ZnSiPBi (space group R3m, No. 160) by DFT (PBE) → lattice parameter a 4.062 Å, c 21.12 Å, theoretical density 5.502 g/cm³, mean NN distance 2.456 Å, smallest first-neighbour distance of phosphorus 2.347 Å, longest center-to-vertex distance in the P coordination polyhedron 2.440 Å
GeSiO4 (space group Cmmm, No. 65), (001) plane strained biaxially by +3% by DFT (PBEsol) → lattice parameter a 6.244 Å, lattice parameter b 6.313 Å, c 2.742 Å, theoretical density 5.061 g/cm³, mean NN distance 1.823 Å, smallest first-neighbour distance of silicon 1.791 Å
Ni2PClBr2, atomically thin sheet, uniaxial strain of -3% in the sheet plane, transverse to the shortest primitive vector by DFT (PBEsol) → lattice parameter a 3.457 Å, lattice parameter b 4.511 Å, mean NN distance 2.313 Å, thickness between the outermost atoms 5.295 Å, smallest first-neighbour distance of bromine 2.381 Å, longest center-to-vertex distance in the Br coordination polyhedron 2.408 Å
LiFeO2 (space group P6_3mc, No. 186) by DFT (PBE) (remark: not the ground state) → lattice parameter a 2.940 Å, c 10.03 Å, theoretical density 4.192 g/cm³, mean NN distance 2.065 Å, smallest first-neighbour distance of iron 2.050 Å, longest center-to-vertex distance in the Fe coordination polyhedron 2.059 Å; vs experiment: LiFeO2 (cubic, Fm-3m): density = 4.368 g/cm³ (single crystal)
Hf2ZrTaSe8, sheet, -0.5% uniaxial strain in its plane, at right angles to a shortest lattice vector by DFT (PBEsol) → lattice parameter a 3.639 Å, lattice parameter b 12.55 Å, mean NN distance 2.620 Å, thickness between the outermost atoms 3.242 Å, smallest first-neighbour distance of tantalum 2.586 Å, longest center-to-vertex distance in the Ta coordination polyhedron 2.601 Å
KCr3Si2O9 (space group Cmcm, No. 63) by PBE+U → lattice parameter a 5.813 Å, lattice parameter b 10.00 Å, c 13.23 Å
FeZnPBr (space group Pm), +0.8% biaxial strain in the (100) plane by DFT (PBE) → lattice parameter a 6.889 Å, lattice parameter b 3.479 Å, c 7.190 Å, theoretical density 5.101 g/cm³, mean NN distance 2.449 Å, smallest first-neighbour distance of phosphorus 2.300 Å
TaZrSi2 (space group R-3m), -2% biaxial strain in the (0001) plane by DFT (PBEsol) → lattice parameter a 3.617 Å, c 18.55 Å, theoretical density 7.782 g/cm³, mean NN distance 2.576 Å, smallest first-neighbour distance of zirconium 2.645 Å, longest center-to-vertex distance in the Zr coordination polyhedron 2.645 Å
CdZn3Se3Te (space group Cm) by DFT (PBEsol) → lattice parameter a 15.40 Å, lattice parameter b 4.117 Å, c 7.159 Å, theoretical density 5.555 g/cm³, mean NN distance 2.506 Å, lattice angle β of the conventional cell 117.6 degrees
Zn2SnGeO6 (space group R3), +1% biaxial strain in the (0001) plane by DFT (PBE) → lattice parameter a 5.267 Å, c 13.65 Å, theoretical density 6.352 g/cm³, mean NN distance 1.975 Å, smallest first-neighbour distance of oxygen 1.922 Å, longest center-to-vertex distance in the O coordination polyhedron 2.347 Å
Co4B3 (space group C2/c, No. 15), under uniaxial strain of +1% in the [100] direction by DFT (PBEsol) → lattice parameter a 6.304 Å, lattice parameter b 4.823 Å, c 7.554 Å, theoretical density 7.905 g/cm³, mean NN distance 1.946 Å, smallest first-neighbour distance of cobalt 1.977 Å
CoPdNi (space group P3m1), +3% biaxial strain in the (11-20) plane by DFT (PBEsol) → lattice parameter a 2.636 Å, c 6.383 Å, theoretical density 9.931 g/cm³, mean NN distance 2.477 Å, smallest first-neighbour distance of cobalt 2.446 Å, longest center-to-vertex distance in the Co coordination polyhedron 2.697 Å
CrFeZn2 (space group P4/mmm) by DFT (PBEsol) (remark: not the ground state) → lattice parameter a 3.010 Å, c 5.636 Å, theoretical density 7.760 g/cm³, mean NN distance 2.540 Å
HfTiSi2 (space group P2_1/m, No. 11) by DFT (PBE) → lattice parameter a 5.141 Å, lattice parameter b 3.713 Å, c 6.750 Å, theoretical density 7.282 g/cm³, mean NN distance 2.537 Å, lattice angle β of the conventional cell 90.96 degrees
Hg2BiCl (space group R3m, No. 160), under 0.5 GPa by DFT (PBE) → lattice parameter a 4.942 Å, c 21.07 Å, theoretical density 7.219 g/cm³, mean NN distance 2.875 Å, smallest first-neighbour distance of chlorine 3.008 Å, longest center-to-vertex distance in the Cl coordination polyhedron 3.055 Å
TaWN2 (space group P3m1) by DFT (PBE) → lattice parameter a 3.052 Å, c 12.47 Å, theoretical density 12.97 g/cm³, mean NN distance 1.980 Å, smallest first-neighbour distance of tungsten 1.963 Å, longest center-to-vertex distance in the W coordination polyhedron 2.104 Å
InGaPSb (space group Pm, No. 6) by DFT (PBEsol) → lattice parameter a 5.995 Å, lattice parameter b 4.219 Å, c 8.479 Å, theoretical density 5.223 g/cm³, mean NN distance 2.506 Å, lattice angle β of the conventional cell 90.07 degrees
Ge5SiN8 (space group I-4) by DFT (PBEsol) → lattice parameter a 6.798 Å, c 6.741 Å, theoretical density 5.365 g/cm³, mean NN distance 1.815 Å, smallest first-neighbour distance of silicon 1.761 Å, longest center-to-vertex distance in the Si coordination polyhedron 1.761 Å
Cs2AgYCl6 (space group Fm-3m) by DFT (PBEsol) → lattice parameter a 10.58 Å, theoretical density 3.789 g/cm³, mean NN distance 2.841 Å; vs experiment: a = 10.698 Å (cubic elpasolite (K2NaAlF6 type))
V3B4 (space group Immm, No. 71) by DFT (PBEsol) → lattice parameter a 2.965 Å, lattice parameter b 3.015 Å, c 13.14 Å, theoretical density 5.541 g/cm³, mean NN distance 1.949 Å, smallest first-neighbour distance of boron 1.725 Å; vs experiment: a = 2.982, b = 3.06, c = 13.225 Å (295 K, diffraction, on the paper's own axes), density = 5.427 g/cm³ (X-ray density)
AlGa2N3 (space group Imm2) by DFT (PBEsol) → lattice parameter a 3.154 Å, lattice parameter b 9.458 Å, c 4.453 Å, theoretical density 5.212 g/cm³, mean NN distance 1.909 Å, smallest first-neighbour distance of gallium 1.946 Å
MgNi4S6 (space group R-3), -1% uniaxial strain along [0001] by r2SCAN meta-GGA → lattice parameter a 5.891 Å, c 16.03 Å, theoretical density 4.668 g/cm³, mean NN distance 2.312 Å, smallest first-neighbour distance of sulfur 2.291 Å, longest center-to-vertex distance in the S coordination polyhedron 2.475 Å
Rb2MnNiF8 (space group P2_1/c, No. 14) by PBE+U → lattice parameter a 6.334 Å, lattice parameter b 7.760 Å, c 7.773 Å, lattice angle β of the conventional cell 92.60 degrees
InAlN2 (space group Pmn2_1, No. 31) by DFT (PBEsol) → lattice parameter a 3.296 Å, lattice parameter b 5.844 Å, c 5.289 Å, theoretical density 5.536 g/cm³, mean NN distance 1.948 Å, shortest interatomic distance involving In 2.117 Å
EuSiCO (space group P3m1, No. 156) by DFT (PBEsol) → lattice parameter a 3.673 Å, c 5.423 Å, theoretical density 5.452 g/cm³, mean NN distance 1.987 Å
MgGd2Pd2 (space group P4/mbm, No. 127) by PBE+U → lattice parameter a 7.733 Å, c 3.877 Å
CaCo2CO (space group Fmmm, No. 69), under 2 GPa by DFT (PBE) → lattice parameter a 7.465 Å, lattice parameter b 8.627 Å, c 8.746 Å, theoretical density 4.386 g/cm³, mean NN distance 1.994 Å, smallest first-neighbour distance of calcium 2.947 Å
Ti3MoRuCo (space group P4mm, No. 99), (001) plane strained biaxially by +0.5% by DFT (PBE) → lattice parameter a 3.093 Å, c 9.195 Å, theoretical density 7.541 g/cm³, mean NN distance 2.656 Å, smallest first-neighbour distance of molybdenum 2.685 Å, longest center-to-vertex distance in the Mo coordination polyhedron 2.712 Å
InAlO3 (space group R3, No. 146) by DFT (PBEsol) → lattice parameter a 5.092 Å, c 14.98 Å, theoretical density 5.621 g/cm³, mean NN distance 1.950 Å, smallest first-neighbour distance of aluminum 1.883 Å, longest center-to-vertex distance in the Al coordination polyhedron 2.002 Å
Ni4GeSi3 (space group P2_1, No. 4), (001) plane strained biaxially by -3% by DFT (PBEsol) → lattice parameter a 5.049 Å, lattice parameter b 5.428 Å, c 6.986 Å, theoretical density 6.794 g/cm³, mean NN distance 2.273 Å, smallest first-neighbour distance of silicon 2.251 Å
ScInAl2N4 (space group Pm) by DFT (PBE) → lattice parameter a 5.199 Å, lattice parameter b 3.314 Å, c 5.914 Å, theoretical density 4.396 g/cm³, mean NN distance 1.957 Å, lattice angle β of the conventional cell 90.16 degrees
HfSnS2Se2 (space group Pm), +2.4% biaxial strain in the (100) plane by PBE+D3(BJ) → lattice parameter a 5.786 Å, lattice parameter b 3.757 Å, c 6.700 Å, theoretical density 5.923 g/cm³, mean NN distance 2.600 Å, smallest first-neighbour distance of sulfur 2.522 Å